Calculated properties

Task: estimate the r²SCAN result for La2LuAlO6 [C2/m].
Answer: energy of formation -3.70 eV/atom

Q: What does PBE+D3(BJ) give for GeC [P6_3/mmc]?
A: The density is 3.988 g/cm³, the mean distance to the nearest neighbour is 1.864 Å, the lattice constant a is 3.228 Å, the lattice constant c is 7.809 Å and the mean distance from the Ge site to its 3 nearest neighbours is 1.864 Å.

Task: estimate the PBEsol result for PdNiIn3 [P3m1] (+1.5% uniaxial strain along [0001], other dimensions held).
Answer: computed band gap 0.00 eV

Q: What does vdW-DF2 give for InScN2 [P3m1] (on the lattice of YScN2)?
A: The mean electron mass is 0.47 m_e.

Q: What does PBE give for V2Pd2AgSb4 [I4/mmm]?
A: The volume is 21.6 Å³/atom.

Task: estimate the HSE06@PBE result for SiO2 [P6_222] ((0001) plane strained biaxially by +3%).
Answer: computed band gap 7.32 eV
As measured, unstrained SiO2 (phase not stated) has a band gap of 9.0 eV (indirect).

Q: What does LDA give for MnBi2P2I2 [R-3m] ((0001) plane strained biaxially by -0.5%)?
A: The net moment is 0.66 μB/atom.

Task: estimate the PBEsol result for Mg5ZnO6 [Cm].
Answer: lattice constant a 10.38 Å, lattice constant b 3.488 Å, lattice constant c 7.363 Å, density 3.524 g/cm³, mean distance to the nearest neighbour 2.009 Å and β of the conventional cell 90.50 °

Q: What does PBEsol give for a 2D form of ordered W0.5Mo0.5Se2 (remark: without LO-TO splitting)?
A: The top optical phonon is 343 cm-1.

Q: What does GW (G₀W₀@PBE) give for ordered In0.25Ga0.75N [P3m1] (-3% [0001] uniaxial strain)?
A: The computed smallest direct gap is 1.751 eV.
In experiments on In0.25Ga0.75N (alloy, P63mc), the band gap is 2.55 eV (film, 105 nm, 295 K, optical transmission).

Q: What does HSE06 give for SiGe3 [P-4m2] (-2% biaxial strain in the (001) plane) (remark: doubtful: it includes the strain energy of another functional's geometry)?
A: The energy relative to the unstrained cell is 14.15 meV/atom.

Q: What does PET-OMat-S (machine-learned potential) give for ordered Si0.375Ge0.625 [P-43m]?
A: The energy of formation is 0.02 eV/atom.